crystal  symmetry  functional  RPA equilibrium volume [Å^3/atom]  lab value
F6Li2Pt  No. 136  the RPA on the volume (on PBEsol's orbitals)  10.92  volume 10.93 Å³/atom (150 K, diffraction)